DFT results

PBE0@PBE run on magnesium metagermanate (MgGeO₃) [#99], under 1 GPa pressure finished: computed electronic band gap = 3.86 eV; vs observed: MgGeO3 (Pbca) at ambient pressure: optical gap 5.68 eV (polycrystal, 295 K, diffuse reflectance)
PW91 run on SRO (SrRuO₃) [#140], +1.5% isotropic strain within the (001) plane finished: computed electronic band gap = 0.00 eV; vs observed: unstrained SrRuO3 (Pnma): band gap 0 eV (a metal, no gap)
PW91 run on In4ScAlN6 [P3m1] finished: computed electronic band gap = 0.75 eV
GW (G0W0 from PBE) run on InGaN2 [P-4m2], +1.8% shear strain between [110] and [001] finished: computed electronic band gap = 0.89 eV; vs observed: In0.5Ga0.5N (alloy, wurtzite, P63mc): band gap 1.75 eV (film, 295 K, optical absorption)
RPBE run on Cs₂Pb₂Cl₃Br₃ [#115] finished: computed electronic band gap = 2.03 eV; vs observed: CsPbBr1.5Cl1.5 (alloy, Pnma): band gap 2.72 eV
PBEsol run on layered lithium nickel oxide [#166], using the LiMoO₂ cell parameters finished: computed electronic band gap = 0.00 eV; vs observed: unstrained LiNiO2 (R-3m): band gap 0.4 eV (powder)
revPBE run on Fe2CoNi [P4/mmm] finished: computed electronic band gap = 0.00 eV
r2SCAN run on TaNb3VN5 [R3m], at 6 GPa finished: computed electronic band gap = 0.00 eV
HSE06@PBE run on YLaAl₂O₆ [#164] finished: computed electronic band gap = 5.16 eV
rev-vdW-DF2 run on Mo₄STe₇ [#8] finished: computed electronic band gap = 0.54 eV
rSCAN run on Pb₃ZrTi₂O₉ [#99] finished: computed electronic band gap = 1.94 eV
PBEsol run on LiCa2Mg [Fm-3m], -1.5% biaxial strain in the (001) plane finished: computed electronic band gap = 0.00 eV
PBE run on KMgAs [#129], -3% isotropic strain within the (100) plane finished: computed electronic band gap = 1.22 eV
PBEsol run on Zr₃Al₃C₅ [#194], -1% isotropic strain within the (0001) plane finished: computed electronic band gap = 0.00 eV; vs observed: unstrained Zr3Al3C5 (P63/mmc): band gap 0 eV (metallic, no gap)
MS2 run on AgHg₂N [#123] finished: computed electronic band gap = 0.00 eV
HSEsol run on CdZnS₂ [#156], +2% uniaxial deformation along [0001] finished: computed electronic band gap = 2.23 eV
HSE06@PBE run on cadmium chloride (CdCl₂) [#166] finished: computed electronic band gap = 4.71 eV; vs observed: band gap 6.4 eV (single crystal, near-normal-incidence reflectance)
HSE03 run on Sc₄AlN₅ [#71], +4.5% biaxial strain in (001), no Poisson relaxation finished: computed electronic band gap = 1.11 eV
PW91 run on Cd₄HgSe₂Te₃ [#44], +1% isotropic strain within the (100) plane (remark: doubtful: so small a gap may close between the k-points) finished: computed electronic band gap = 0.07 eV
rSCAN run on WMo3S8 [Imm2] finished: computed electronic band gap = 0.89 eV
PBE run on Hf₂Se₃S, freestanding sheet finished: computed electronic band gap = 0.55 eV
LDA run on Ti₄Co₇Ge₃Si₃ [#160], -3% isotropic strain within the (0001) plane finished: computed electronic band gap = 0.00 eV
PBEsol run on CoPdSi₂ [#4], +1% isotropic strain within the (001) plane finished: computed electronic band gap = 0.00 eV
PBEsol+D3 run on α-gallium phosphate finished: computed electronic band gap = 4.37 eV; vs observed: band gap 7.1 eV
LAK run on In4BP5 [Cm] finished: computed electronic band gap = 0.84 eV
HSE06@PBE run on Ba2ZnAsBi [Ima2], +2.4% uniaxial strain along [100] finished: computed electronic band gap = 0.79 eV
mBJ run on Ge₃Si [#8], +3% isotropic strain within the (001) plane finished: computed electronic band gap = 0.43 eV
PBE0@PBE run on lanthanum lutetium oxide (LaLuO₃) [#62], under 4 GPa pressure finished: computed electronic band gap = 8.28 eV; vs observed: LaLuO3 (perovskite, Pnma) at ambient pressure: optical gap 5.6 eV
PBE+D3 run on Al2AsSb [P3m1] finished: computed electronic band gap = 0.58 eV
r2SCAN run on W₂SeTe₃ [#164] finished: computed electronic band gap = 0.56 eV
PBEsol run on HfSnSO [#156] finished: computed electronic band gap = 0.00 eV
MS2 run on Zr₄Al₃C₆ [#194], +3% uniaxial deformation along [0001] finished: computed electronic band gap = 0.00 eV